Calculated properties

We ran PBEsol on Al₂CoFeMn₂Ni₂ (P4̄m2, #115) (same cell size and shape as Mn₂FeIr₂CoAl₂) and found that its density of states within about 0.2 eV of the Fermi level is 0.510 states/eV per atom, its spin polarisation near the Fermi level is 77.49 %, its shear modulus (Hill average) is 79.49 GPa, its Young's modulus (Hill average) is 199.3 GPa, its elastic constant C11 is 266.9 GPa and its elastic constant C12 is 31.66 GPa.
We ran SevenNet-l3i5 (machine-learned potential) on Co₄Hf₃V (P4/mmm, #123) (+2% equibiaxial strain in (001)) and found that its volume is 15.0 Å³ per atom.
We ran PBEsol+D3(BJ) on AlAsGa₂P₂ (I4/mmm, #139) and found that its calculated band gap is 0.00 eV.
We ran AM05 on TiCo2Ga (Fm-3m) and found that its density of states within about 0.2 eV of the Fermi level is 0.598 states/eV per atom, its mean Fermi velocity is 2.623 10⁵ m/s, its spin polarisation near the Fermi level is 42.63 %, its shear modulus (Hill average) is 87.71 GPa, its Young's modulus (Hill average) is 229.7 GPa and its elastic constant C11 is 268.4 GPa.
When GaMn₄Pb₃ (R3, #146) is calculated with r2SCAN, the volume is 20.8 Å³ per atom.
We ran HSE06 on ordered Cd₀.₂₅Hg₀.₇₅Te (I4̄2m, #121) (+2% equibiaxial strain in (100)) and found that its calculated band gap is 0.16 eV.
When In4GaP3As2 (Imm2) is calculated with r2SCAN50, the calculated band gap is 3.07 eV.
We ran r2SCAN+D3(BJ) on C₂₂H₁₄N₂ (P2₁/c, #14) (under an applied pressure of 3 GPa) and found that its volume is 8.0 Å³ per atom. As measured, C22H14N2 (P21/c) at ambient pressure has a volume of 9.59 Å³/atom (293 K, diffraction).